1. LaPt2Au (C2/m, No. 12): HSE06 volume 19.4 Å³ per atom
2. Li5Ga4 (P-3m1, No. 164): r²SCAN volume 14.8 Å³ per atom
3. Cd3SnS3Te (R3m): HSE06 volume 28.6 Å³ per atom
4. OsRuP4 (P2/m, No. 10): LDA volume 14.2 Å³ per atom
5. Ca3AlO (Pm-3m, No. 221), +0.5% uniaxial strain parallel to [110]: r²SCAN (remark: doubtful: the k-mesh, or the interpolation on it, may be too coarse) volume 22.5 Å³ per atom
6. GaAl3P2Bi2 (R3m, No. 160), -1.5% equibiaxial strain in (0001): PBEsol volume 25.2 Å³ per atom
7. L12-ordered Fe3Pt, +1.2% equibiaxial strain in (110): r²SCAN volume 13.1 Å³ per atom; vs experiment: unstrained Fe3Pt (Pm-3m): volume 14.49 Å³/atom (diffraction)
8. SrCO3 (Imm2, No. 44): SevenNet-0 (machine-learned potential) volume 14.3 Å³ per atom; vs experiment: SrCO3 (Pnma): volume 12.95 Å³/atom (diffraction)